Task: estimate the LAK result for ordered TiGe0.5Si1.5 (C222, orthorhombic) (shear strain of +1.8% between the [010] and [001] directions).
Answer: calculated band gap 0.00 eV

Q: What does HSE06 give for LiCrO2 (C2/m, monoclinic)?
A: The calculated band gap is 4.72 eV.

When SiO2 (phase not stated) is measured, the band gap is 9.0 eV (300 K).
Q: What does HSE06@PBE give for SiO2 (P6_222, hexagonal)?
A: The calculated band gap is 7.38 eV.

Q: What does LDA give for MoTiSi2 (R-3m, rhombohedral)?
A: The calculated band gap is 0.00 eV.

Measurements on unstrained Cu2CdSnSe4 (tetragonal, I-42m) find a band gap of 0.96 eV.
Q: What does HSE06 give for stannite Cu2CdSnSe4 (under biaxial strain of -2.4% in the (001) plane, other dimensions fixed)?
A: The calculated band gap is 0.71 eV.

In experiments on TeO2 (P41212), the band gap is 3.69 eV (powder, 295 K, diffuse reflectance).
Q: What does HSE03 give for paratellurite (TeO2)?
A: The calculated band gap is 3.70 eV.

Q: What does LDA give for Sn5Pb3O8 (P4mm) (remark: doubtful: the gap is so narrow that the bands may be crossed or inverted)?
A: The calculated band gap is 0.12 eV.

Q: What does HSE06@PBE give for a sheet of CdI2 (biaxial strain ε∥ = +3%)?
A: The calculated band gap is 3.49 eV.

Q: What does r2SCAN+rVV10 give for NbWMo2S8 (Pmm2, orthorhombic) (shear strain of +3% between the [100] and [001] directions)?
A: The calculated band gap is 0.00 eV.

Q: What does PBE give for ordered Cd0.5Zn0.5S (P3m1, trigonal)?
A: The calculated band gap is 1.39 eV.

Task: estimate the HSE03 result for Ga2B3N4As (Imm2, orthorhombic).
Answer: calculated band gap 1.21 eV

Q: What does LAK give for ordered CdSe0.25Te0.75 (R3m, rhombohedral) (at a pressure of 2 GPa)?
A: The calculated band gap is 1.00 eV.

Q: What does PBEsol give for InGaNSb (R3m, rhombohedral) (under biaxial strain of +2.4% in the (0001) plane, other dimensions fixed)?
A: The calculated band gap is 0.00 eV.

As measured, unstrained CuSbSe2 (Pnma) has a band gap of 1.04 eV (powder, diffuse reflectance).
Q: What does PBEsol give for příbramite (CuSbSe2) (Pnma) (+2.4% biaxial strain in the (010) plane)?
A: The calculated band gap is 0.50 eV.

Q: What does HSE06@PBE give for a sheet of GaS (at the lattice parameters of GaSe)?
A: The calculated band gap is 2.45 eV.

Task: estimate the HSE06 result for a sheet of ordered Sn0.5Ge0.5Se (biaxial strain ε∥ = +4.5%).
Answer: calculated band gap 1.85 eV

Measurements on ZnS (cubic, F-43m) find a band gap of 3.68 eV (298 K).
Task: estimate the HSE06 result for 15R-ZnS (R3m).
Answer: calculated band gap 3.43 eV

Task: estimate the GFN1-xTB (tight binding) result for B6N5As (Cm, monoclinic).
Answer: calculated band gap 0.00 eV

Q: What does r2SCAN+rVV10 give for NbTiSi4 (F222, orthorhombic) (at a pressure of 2.5 GPa)?
A: The calculated band gap is 0.00 eV.

Q: What does MS2 give for Ga6P5As (P3m1, trigonal)?
A: The calculated band gap is 1.59 eV.

Task: estimate the HSE06+D3(BJ) result for InGaSe2Te (Cm, monoclinic).
Answer: calculated band gap 0.00 eV

Q: What does r²SCAN give for MnS2 (Pa-3) (no spin)?
A: The calculated band gap is 0.00 eV.

Q: What does GW (G0W0@PBE) give for LiBeAs (P6_3/mmc, hexagonal)?
A: The calculated band gap is 1.93 eV.

Experimentally, unstrained YN (Fm-3m) has a band gap of 1.5 eV.
Task: estimate the RPBE result for B1 YN (under uniaxial strain of -0.8% in the [110] direction).
Answer: calculated band gap 0.22 eV

Q: What does PBE+D3(BJ) give for CdPTe3 (C2/m) (+3.6% biaxial strain in the (001) plane, other dimensions held)?
A: The calculated band gap is 0.35 eV.

When unstrained IrO2 (rutile, P42/mnm) is measured, the band gap is 0 eV (metallic, no gap).
Q: What does PBEsol give for pyrite-type IrO2 ((111) in-plane biaxial strain of -1%)?
A: The calculated band gap is 0.00 eV.

Task: estimate the HSE06@PBE result for In4Ga2P3As3 (Cm) (-1.5% biaxial strain in the (001) plane, other dimensions held).
Answer: calculated band gap 1.13 eV

Task: estimate the HSE06 result for GaAlAsSb (Pmm2, orthorhombic).
Answer: calculated band gap 0.79 eV

Experimentally, unstrained Ba2ZrTiO6 (alloy, Pm-3m) has a band gap of 3.3 eV (diffuse reflectance).
Task: estimate the HSEsol result for Ba2ZrTiO6 (P4/mmm, tetragonal) (under uniaxial strain of -3% in the [110] direction).
Answer: calculated band gap 3.66 eV

Measurements on LaGe2 (phase not stated) find a band gap of 0 eV (a metal, no gap).
Task: estimate the PBEsol result for LaGe2 (P-3m1, trigonal).
Answer: calculated band gap 0.00 eV

Task: estimate the PBEsol result for LaBi3O8 (Cm) (+3% biaxial strain in the (100) plane).
Answer: calculated band gap 0.83 eV

Task: estimate the r²SCAN result for double perovskite Cs2NaBiF6.
Answer: calculated band gap 5.56 eV